At the PBEsol+D3(BJ) level, trigonal SrCd₂Sb₂ (No. 164) shows a calculated band gap E_g of 0.0 eV.
According to DFT (LDA), hexagonal BiVSe₄ (No. 187) (+4.5% shear strain between [11-20] and [0001]) has a DOS near E_F (about ±0.2 eV) of 0.590 states/eV per atom, a degree of spin polarisation around E_F of -24.20 % and a largest atomic spin magnetic moment of 1.129 Bohr magnetons.
According to DFT-PBE, tetragonal NaC (No. 142) has an atomic volume of 18 Å³/atom. When NaC (I41/acd) is measured, the volume is 18.29 Å³/atom (diffraction).
At the PET-OMat-S (machine-learned potential) level, monoclinic RuCoPt₂Si₈ (No. 10) (at 2.5 GPa) shows an atomic volume of 15 Å³/atom.
According to DFT (r2SCAN), ScBi4Mn3O12 (C2) has a net magnetization of 0.6 Bohr magnetons per atom.
At the PBE0 level, orthorhombic RbNbO₃ (No. 38) (on the lattice of KNbO3) shows a calculated minimum direct band gap of 4.688 eV.
According to DFT-PBEsol, monoclinic HfPt₃Se₈ (No. 12) (remark: doubtful: it includes the strain energy of another functional's geometry) has an E_f of -0.5 eV per atom.
According to DFT-PBE, rhombohedral Hf₃ZrC₄ (No. 166) has a unit cell dimension a of 3.300 Å, a cell length c of 32.34 Å, a mass per unit volume of 11.02 g/cc, a mean distance to the closest neighbouring atom of 2.330 Å, a minimum distance from C to its nearest neighbors of 2.326 Å and a longest C–neighbour distance in the first coordination sphere of 2.349 Å.